First-principles data

WC predicts that InPd$_{4}$Sr in F$\bar{4}$3m has a D(E) averaged from about 0.4 eV below to about 0.4 eV above E$_{F}$ of 0.451 states/eV per atom.
DFT-PBEsol predicts that a (100)-oriented surface of GaPdMg in Pnma (film thickness 5.8 Å) has a γ$_{surf}$ of 1.1 J/m^2.
DFT-PBEsol gives a H atom occupying an O lattice site (H$_{O}$) (site 1 of 3) in Zr$_{3}$Sr$_{2}$O$_{8}$ in C2/m (substitution level 1/16) a cell spin magnetic moment of 0.959 μ_B and a max. atomic spin moment m$_{s}$ of 0.138 μ_B.
r2SCAN-L predicts that a neutral Lu vacancy in Lu2Ge2O7 in C2/m (33-atom cell, from the pure elements) (remark: doubtful: it includes the strain energy of another functional's geometry) has an energy of formation of 14.8 eV.
r2SCAN+D3(BJ)-ATM predicts that Cu3SbTe4 in Pmn21 has a D(E) averaged from about 0.4 eV below to about 0.4 eV above E$_{F}$ of 0.366 states/eV per atom.
DFT-HSE06 gives NbS$_{3}$-I in P$\bar{1}$ a calculated widest gap in the density of states around E$_{F}$ of 1.092 eV and a calculated gap between the highest occupied and lowest unoccupied levels of 1.092 eV. In the lab, NbS3 (P-1) shows a band gap of 1.0 eV (photoconduction edge).
DFT-HSE06 gives a neutral Al vacancy in SrAl2As2 in R-3m (35-atom cell) a calculated widest gap in the density of states around E$_{F}$ of 0.721 eV and a calculated gap between the highest occupied and lowest unoccupied levels of 0.000 eV.
DFT-HSE06 predicts that the (11-20) surface of BaCaS2 in P63/mmc (6.2 Å film) has a VBM depth below vacuum of 4.3 eV.
DFT-PBEsol predicts that a sheet of SnGeSe4 has an electron affinity (EA) of 5.5 eV.
SevenNet-l3i5 (machine-learned potential) predicts that HgCd$_{2}$SSe$_{2}$ in Cmc2$_{1}$ has an enthalpy of formation of -0.5 eV/atom.
BEEF-vdW predicts that a Hg atom occupying an In lattice site (Hg$_{In}$) (site 3 of 5) in In$_{5}$N$_{3}$P$_{2}$ in Cm (substitution level 1/15) has a D(E) averaged from about 0.4 eV below to about 0.4 eV above E$_{F}$ of 0.138 states/eV per atom.
DFT-r2SCAN gives Ga substituting for In (12-fold site) in CoIn4 in R-3m (1 in 28) a lattice parameter along the a axis of 6.973 angstrom, a cell parameter along the c axis of 8.620 angstrom, a mean dopant–neighbour distance over the 12 closest atoms of 3.457 angstrom and a change in average atomic volume of -0.439 %.
DFT-HSE06 predicts that a film with its surfaces parallel to the (110) planes of Fe$_{4}$Ge (thickness ≈ 9 Å, Co substituted for the outermost Fe) has a net spin moment of 2.1 μB/atom.
DFT-HSE06 predicts that neutral interstitial C (C$_{i}$) in AlIrMo$_{4}$Nb$_{2}$ in Pm (32-site supercell) has a D(E) averaged from about 0.4 eV below to about 0.4 eV above E$_{F}$ of 0.654 states/eV per atom.
DFT-HSE06 gives a Hf atom occupying a Ti lattice site (Hf$_{Ti}$) in TiCu$_{2}$Rb$_{2}$S$_{4}$ in P4$_{2}$/mcm (substitution level 1/4) a calculated widest gap in the density of states around E$_{F}$ of 2.767 eV and a calculated gap between the highest occupied and lowest unoccupied levels of 2.767 eV. When undoped TiCu2Rb2S4 (P42/mcm) is measured, the band gap is 2.19 eV (optical absorption).
DFT-PBEsol predicts that Sn$_{3}$Sr$_{4}$Si in Pmm2 has a D(E) averaged from about 0.4 eV below to about 0.4 eV above E$_{F}$ of 0.472 states/eV per atom.
DFT-r2SCAN predicts that a (10$\bar{1}$0)-oriented surface of CuAu$_{2}$ in P$\bar{6}$2m (film thickness 13.0 Å) has a γ$_{surf}$ of 1.1 J/m^2.
r2SCAN+rVV10 gives WFeO$_{4}$Cl in P4/nmm (remark: not the ground state) a volume per atom of 17 Å³ per atom.
DFT-r2SCAN gives HfZr2TiSi8 in Amm2 a lattice parameter along the a axis of 7.275 angstrom, a b of 3.637 angstrom and a cell parameter along the c axis of 14.50 angstrom.
DFT-PBEsol gives a neutral Ge-on-Sn antisite (site 2 of 2) in SnGeTe2 in Pm (32-atom cell, from the pure elements) an energy of formation of 0.4 eV.
DFT-r2SCAN predicts that the neutral Hg vacancy (V$_{Hg}$) (site 3 of 3) in ZnHg$_{6}$CdSe$_{8}$ in P$\bar{4}$2m (32-atom supercell, elemental reference states) has an energy of formation of 2.2 eV.
DFT-HSE06 predicts that an Ag atom occupying a Cu lattice site (Ag$_{Cu}$) (site 2 of 4) in Cu$_{4}$Ca$_{3}$Sr in P3m1 (substitution level 1/16) (remark: doubtful: it includes the strain energy of another functional's geometry) has a substitution energy E$_{sub}$ of -0.1 eV.
DFT-PBEsol predicts that an In atom occupying a Mg lattice site (In$_{Mg}$) in HgMgSi$_{2}$P$_{4}$ in I$\bar{4}$ (substitution level 1/8) (remark: doubtful) has a substitution energy E$_{sub}$ of 1.6 eV.
DFT-PBEsol gives PbGeSi$_{14}$C$_{4}$ in P1 (remark: doubtful: it relaxed to a cell whose proportions differ from the given one's by over 8%) an enthalpy of formation of 0.3 eV/atom.